formula; symmetry; system; observed; theory; remark; compression modulus [GPa]
hexagonal Zr3Ti3Sn2Pb; P-62m, no. 189; -; -; DFT-PBEsol; -; 119
orthorhombic Ca4SeTe3; Cmmm, no. 65; -; -; PET-MAD-S 1.6 (machine-learned potential); -; 42
rhombohedral Ta2VFe3; R-3m, no. 166; -; -; DFT (LDA); doubtful; 282
tetragonal IrCoNi2Al4; I4mm, no. 107; -; -; DFT-PBEsol; -; 193
tetragonal Zr2VAg; P4/mmm, no. 123; -; -; MACE-MPA-0 (machine-learned potential); -; 89
monoclinic GaTaO4; C2/m, no. 12; -; -; PET-OMat-S (machine-learned potential); -; 173
SC16 GaAs; Pa-3; -; GaAs (cubic, F-43m): bulk modulus = 75 GPa; optPBE-vdW; -; 55
trigonal Ba3La6CoRu2; P-31m, no. 162; -; -; DFT-PBEsol; -; 22
cubic MgMnRh2; Fm-3m, no. 225; -; -; PET-OMat-S (machine-learned potential); not the ground state; 140
trigonal SrZnS2O8; P-3, no. 147; -; -; MACE-MPA-0 (machine-learned potential); -; 36
tetragonal LaPtSn2Si; I4mm, no. 107; -; -; DFT-PBEsol; -; 95
rhombohedral SrNiCuSi; R3m, no. 160; -; -; SevenNet-l3i5 (machine-learned potential); -; 64
PtCo2Ni9; P4/mmm; at 4 GPa; -; DFT-PBEsol; -; 255
tetragonal Ta2MoCo6Al3; P4/mmm, no. 123; -; -; EAM (force field); doubtful: it relaxed to a cell whose proportions differ from the given one's by over 8%; 131
YLu2TaO7; Cmcm; -; -; MACE-MPA-0 (machine-learned potential); -; 172
MoP2; C2/m; -; MoP2 (Cmc21): bulk modulus = 238 GPa (equation-of-state fit to compression data); DFT-PBEsol; -; 196